Computed values

With HSE06, we obtain for Pb3S4Te2Zn3 (#156) a calculated smallest direct gap of 1.185 eV and a hole mass (harmonic mean over directions) of 0.367 m_e.
With r²SCAN, we obtain for VNbMoRu3 (P4mm) a volume of 14.7 Å³/atom.
Calculations on As3LiO8 (#12) (+3% biaxial strain in the (001) plane, other dimensions held) with r²SCAN yield a mean in-plane stress, positive in tension of 7.561 GPa.
With GGA-PBEsol, we obtain for sodium antimonate (#63) (-1% uniaxial strain along [010]) a mean electron mass of 0.48 m_e.
Calculations on IrNi3Pt4Si4 (#6) with r²SCAN yield a density of 13.44 g/cm³, a mean distance to the nearest neighbour of 2.327 Å, a lattice constant a of 5.944 Å, a lattice constant b of 3.705 Å, a lattice constant c of 7.078 Å and a β of the conventional cell of 92.09 °.
In experiments on C4H5N3O2 (P1), the volume is 9.69 Å³/atom (105 K, diffraction). With r2SCAN+D3(BJ), we obtain for C4H5N3O2 (#1) a volume of 9.3 Å³/atom.
With LDA, we obtain for trirutile-type Bi2MgO6 (+3% uniaxial strain along [110]) a volume of 13.2 Å³/atom.
Calculations on Ca2IrO4 (#139) with LDA yield an energy of formation of -2.31 eV/atom.
Calculations on Br6GeMn2 (#162) with rev-vdW-DF2 yield a bulk modulus of 20 GPa.
Calculations on SnPb4S2Te3 (I4mm) with GGA-PBEsol yield a volume of 30.0 Å³/atom.
With LAK, we obtain for AsBaSb (#11) a calculated band gap of 0.00 eV.
With rSCAN, we obtain for CdO6SnZn3 (#160) (remark: doubtful: it includes the strain energy of another functional's geometry) an energy of formation of -1.54 eV/atom.
Calculations on Bi4La3Pt3 (#220) with PET-OMAD-S (machine-learned potential) yield a volume of 25.8 Å³/atom.
With GGA-PBEsol, we obtain for Au3Co3Fe (#8) (-1.5% uniaxial strain along [100]) a volume of 13.5 Å³/atom.
Experiment gives unstrained As (R-3m) a highest zone-centre phonon of 257 cm⁻¹ (A1g mode, crystalline arsenic, Raman). Calculations on gray As (R-3m) (+2.4% biaxial strain in the (0001) plane, other dimensions held) with PET-OMat-S+D3(BJ) (machine-learned potential) (remark: without LO-TO splitting) yield a top optical phonon of 244 cm-1.
With B3LYP+SOC, we obtain for Ga6AlPSb6 (Imm2) (-2% biaxial strain in the (001) plane) a calculated smallest direct gap of 1.040 eV.
Calculations on HgPbTe2 (#115) with RPA@r2SCAN yield an energy of formation of -0.08 eV/atom.
With SevenNet-l3i5 (machine-learned potential), we obtain for Ag4Hg (#71) a bulk modulus of 83 GPa.
Calculations on AuBiCs2 (#63) (-3% biaxial strain in the (100) plane) with r²SCAN yield a calculated smallest direct gap of 1.300 eV.
Calculations on Al3Ir2 (#139) (on the lattice of Co2Al3) with r²SCAN yield a mean distance to the nearest neighbour of 2.474 Å and a mean distance from the Ir site to its 8 nearest neighbours of 2.500 Å.
With r2SCAN+D3(BJ), we obtain for Sn4TeS7 (P3m1) (-1.5% biaxial strain in the (0001) plane) a lattice constant a of 7.318 Å, a lattice constant c of 6.222 Å, a density of 4.758 g/cm³, a mean distance to the nearest neighbour of 2.588 Å, a shortest distance from Te to its first shell of neighbours of 2.839 Å and a longest distance from Te to its first shell of neighbours of 2.839 Å.
Calculations on Pb5Se2Sn2Te5 (#160) (at 3 GPa) with GFN1-xTB (tight binding) yield a volume of 26.7 Å³/atom.
In experiments on N2 (Pa-3), the optical gap is 8.5 eV (film, 6 K, VUV absorption). Calculations on N (C2/m) (at 0.5 GPa) with PBEsol+D3(BJ) yield a calculated band gap of 7.00 eV.
Calculations on Mo15Ta (#221) (+1.5% biaxial strain in the (001) plane) with HSE12 yield a calculated band gap of 0.00 eV.
With HSE06, we obtain for S8Si3Sn (#5) a density of 2.619 g/cm³, a mean distance to the nearest neighbour of 2.152 Å, a lattice constant a of 8.077 Å, a lattice constant b of 8.884 Å, a lattice constant c of 8.120 Å and a β of the conventional cell of 90.10 °.
Calculations on magnesium scandium selenide (#82) with PET-OMat-S+D3(BJ) (machine-learned potential) (remark: without LO-TO splitting) yield a top optical phonon of 297 cm-1.
Calculations on Hf2RhV3 (#166) with SevenNet-0 (machine-learned potential) yield a shear modulus (Hill average) of 24.65 GPa, a Young's modulus (Hill average) of 70.48 GPa, an elastic constant C11 of 196.7 GPa, an elastic constant C12 of 146.5 GPa, an elastic constant C13 of 146.3 GPa and an elastic constant C33 of 238.3 GPa.
Calculations on Au3BiSe4 (#121) with LDA yield a density of states within about 0.2 eV of the Fermi level of 0.561 states/eV per atom.
With HSEsol, we obtain for Gd2InNi2 (#127) a density of states within about 0.2 eV of the Fermi level of 0.417 states/eV per atom, a spin polarisation near the Fermi level of 2.59 % and a largest spin moment on one atom of 7.114 μB.
Calculations on GeO8Sn3 (#71) with r²SCAN yield a volume of 11.4 Å³/atom.
Calculations on Co4Ge4Zr3 (#71) with PET-OMat-S (machine-learned potential) yield an energy of formation of -0.65 eV/atom.
Calculations on N-niobium pentoxide (-1.2% biaxial strain in the (001) plane) with PET-MAD-S 1.6 (machine-learned potential) yield an energy relative to the unstrained cell of 4.522 meV/atom and a mean in-plane stress, positive in tension of -4.319 GPa.